First-principles data

formula & space group & system & expt. & method & remark & cell volume per atom [Å3/atom] \\
\hline
TiPtSi$_2$ & Pmmm & -2% uniaxial strain along [010] & - & PET-MAD-S 1.6 (machine-learned potential) & doubtful: it relaxed to a cell whose proportions differ from the given one's by over 8% & 14 \\
Sr$_2$ZrNbO$_6$ & Fm-3m & - & - & DFT-PBEsol & - & 14 \\
Ca$_5$CrSe$_6$ & C2/m & - & - & hybrid DFT (HSE06) & - & 25 \\
Ag$_2$CdSnSe$_2$Te$_2$ & C2 & - & - & DFT (r2SCAN) & - & 31 \\
RuPd$_2$Si$_4$ & R-3m & - & - & DFT-PBEsol & - & 15 \\
LaAlF$_6$ & Fm-3m & +1% uniaxial strain along [110] & - & rSCAN & - & 18 \\
HfTi$_2$SiC$_4$ & P3m1 & - & - & DFT (r2SCAN) & - & 13 \\
Sn$_3$Ge$_2$Si & P3m1 & - & - & DFT (r2SCAN) & - & 28 \\
Fe$_3$Pt$_2$Pd$_5$ & P4/mmm & - & - & optPBE-vdW & - & 15 \\
Mo$_2$Ag$_2$CoAl$_3$ & P4mm & - & - & DFT-PBEsol & - & 15 \\
Co$_3$Ga & Fm-3m & - & - & OFR2 & - & 11 \\
chalcopyrite AgGaS$_2$ & I-42d & +1.2% biaxial strain in the (100) plane & unstrained AgGaS2 (I-42d): volume = 21.30 Å³/atom (diffraction) & DFT (r2SCAN) & - & 22 \\
CuAl2O4 & Fd-3m & - & volume = 9.33 Å³/atom (diffraction) & CHGNet 0.3.0 (machine-learned potential) & - & 10 \\
ScIrFeB$_2$ & I-4m2 & - & - & r2SCAN+rVV10 & - & 11 \\
Mo3Rh & Pm-3n & - & - & DFT (LDA) & - & 15 \\
PbGeSi & P-3m1 & - & - & SevenNet-l3i5 (machine-learned potential) & - & 27 \\
C$_5$H$_8$O$_3$S$_2$ & P2$_1$/c & at 1 GPa & C5H8O3S2 (P21/c) at ambient pressure: volume = 11.37 Å³/atom (150 K, diffraction) & HSE06+D3 & - & 10 \\
YFe$_2$Ge$_2$ & I4/mmm & +1.5% biaxial strain in the (001) plane & - & DFT-PBEsol & - & 16 \\
PtAg2Au2 & Cm & - & - & DFT-PBEsol & - & 16 \\
ordered Sn0.5Ge0.5Sc2Se4 & R3m & - & - & DFT (r2SCAN) & - & 27 \\
A15 Nb$_3$Au & - & -2.4% biaxial strain in the (001) plane & unstrained Nb3Au (Pm-3n): volume = 17.66 Å³/atom (diffraction) & DFT (r2SCAN) & - & 17 \\
Cd$_3$MgO & Pm-3m & - & - & OFR2 & - & 20 \\
SrAgFeF$_6$ & P-31c & - & - & PBE+U & - & 16 \\
Ni$_5$Si & Cmmm & -0.8% biaxial strain in the (001) plane & - & PET-OMat-S (machine-learned potential) & - & 11 \\
Ba$_4$Zn$_6$TlCdSn$_8$ & I-42m & - & - & DFT (r2SCAN) & - & 27 \\
Ba2MnSe4 & Fmmm & -1% uniaxial strain along [100] & - & DFT (r2SCAN) & not the ground state & 28 \\
ZnVO$_3$ & R-3 & - & - & DFT (r2SCAN) & - & 10 \\
rock-salt ScP & Fm-3m & - & volume = 18.74 Å³/atom (diffraction) & DFT (LDA) & - & 18 \\
NbCoCu$_4$ & F-43m & -3% biaxial strain in the (001) plane & - & BEEF-vdW & - & 12 \\
C$_6$H$_{16}$Al$_2$Cl$_4$N$_2$ & P-1 & - & - & MACE-MPA-0+D3(BJ) (machine-learned potential) & - & 12 \\
Fe$_3$Ir & P6$_3$/mmc & - & - & DFT (r2SCAN) & - & 11 \\
CdN3 & P21/c & at 4 GPa & - & PET-OMat-S+D3(BJ) (machine-learned potential) & - & 14 \\